First-principles data

## Mo2CrTaP4 (#25)
r²SCAN results
E_f: -0.65 eV/atom

## NbBiAg2O6 (#148), at 2 GPa
PBE results
remark: doubtful: the gap is so narrow that the bands may be crossed or inverted
theoretical Eg: 0.12 eV

## ordered Sc0.5In0.5N (#166)
r²SCAN results
wavenumber of the lowest-lying optical phonon at the Brillouin zone centre (negative if imaginary): 104.8 cm-1

## Nb2BiAuO6 (#25), biaxially strained by -1.5% in the (100) plane
PBEsol results
unit-cell parameter a: 3.711 Å
unit cell dimension b: 7.486 Å
c: 4.582 Å
calculated density: 8.973 g/cm3
nearest-neighbor distance averaged over all atoms: 2.053 Å
minimum distance from Au to its nearest neighbors: 2.750 Å

## hexagonal WO3 (P6/mmm), -1% biaxial strain in the (10-10) plane
PBEsol results
average volume per atom: 14.8 Å³/atom
observed: unstrained WO3 (P6/mmm): volume 14.99 Å³/atom (diffraction)

## MoNb2N3 (#187), lattice fixed to that of W2MoN3
r²SCAN results
DOS within ~0.2 eV of EF: 0.356 states/eV per atom

## WZrO5 (#107)
WC results
average volume per atom: 19.5 Å³/atom

## TaHf2ScO8 (#82)
PBEsol results
remark: doubtful
directional harmonic mean hole mass ⟨1/mh*⟩⁻¹: 1.639 m_e